compound	symmetry	system	theory	remark	result	experiment
NbSn2	Fddd	(010) surface, 4.9 Å film	GGA-PBE	-	vacuum work function 4.09 eV	-
monoclinic ZrSiN2O	Cm	-	SevenNet-0 (machine-learned potential)	-	average volume per atom 14.6 A^3/atom	-
Fe4Co	I4/m	(110) surface, 13.3 Å film	GGA-PBEsol	-	surface energy σ 2.99 J m-2	-
orthorhombic ZrPtSi2	Pmn21	(100) slab, 6.1 Å film	PET-OMAD-S (machine-learned potential)	-	surface energy σ 1.39 J m-2	-
zinc-blende aluminum phosphide	F-43m	(110) slab, 3.9 Å film	GGA-PBE	-	surface energy σ 0.71 J m-2	-
orthorhombic WRuO4	Cmmm	(010) slab, 10.2 Å film	r²SCAN	-	vacuum work function 5.24 eV	-
orthorhombic IrNiGeSi	Pmm2	(110) slab, 6.8 Å film	LDA	doubtful: it includes the strain energy of another functional's geometry	surface energy σ 1.31 J m-2	-
rock-salt indium nitride	Fm-3m	-	GGA-PBE	-	average volume per atom 13.3 A^3/atom	InN (P63mc): volume 15.39 Å³/atom (diffraction)
monoclinic W3S4Se2	Cm	sheet, 2 layers	rev-vdW-DF2	-	⟨dNN⟩ 2.443 Å; distance between the outermost atomic planes 9.688 Å; average interlayer distance d 6.365 Å	-
orthorhombic VSnO4	Cmmm	-	PW91	-	net spin moment 0.17 Bohr magnetons per atom	-
monoclinic InGaN2	Cm	-	GGA-PBEsol	-	harmonic mean of the directional hole effective masses 0.175 m0	-
Al8N2As4SbP	Fmm2	-	r²SCAN	-	average bond length from P to its 4 closest atoms 2.354 Å	-
trigonal TiSnS2Se2	P3m1	neutral Cu_{i} defect, 24-atom cell	HSE	-	calculated maximum gap around the Fermi energy 0.637 eV; calculated electronic gap between occupied and empty levels 0.000 eV	-
CsCNS	Pnma	(100) surface, 7.9 Å film	GGA-PBEsol	-	conduction band minimum below the vacuum level 1.30 eV	-
orthorhombic TiSiGe	Fdd2	-	GGA-PBE	-	average volume per atom 15.2 A^3/atom	-
orthorhombic WMoO6	Pmc21	sheet, 2 layers	HSE06@PBE	-	calculated electronic band gap 2.23 eV	-
tetragonal In2PAs	P-4m2	Pb_{In} defect, 25% Pb	r²SCAN	-	calculated electronic gap between occupied and empty levels 0.000 eV	-
AlBAs2	P-4m2	neutral B vacancy, 32-atom cell, from the pure elements	GGA-PBE	-	energy of formation 1.07 eV	-
cubic VB (vanadium monoboride)	Fm-3m	(110) slab, 6.1 Å film	GGA-PBE	-	surface energy σ 3.97 J m-2	-
hexagonal TiNbN2	P-6m2	(11-20) slab, 7.3 Å film	SevenNet-0 (machine-learned potential)	-	surface energy σ 2.45 J m-2	-
monoclinic gallium(III) sulfide	Cc	(010) slab, 13.1 Å film	HSE06@PBE	-	calculated lowest direct band-gap energy E_dir 2.729 eV	bulk Ga2S3 (Cc): band gap 3.2 eV
tarbuttite (HZn2PO5)	-	-	r²SCAN	-	E_form -1.96 eV atom⁻¹	-
orthorhombic NbTi3O8	Cmmm	In_{Ti} defect (site 2 of 2), 1 in 6	r²SCAN	-	near-Fermi-level density of states (DOS, window half-width ≈ 0.4 eV) 0.399 states/eV per atom	-
Ti2TaNbRu4	R-3m	Zr substituting for Nb, 1 in 4	GGA-PBEsol	-	ΔE_sub -0.86 eV	-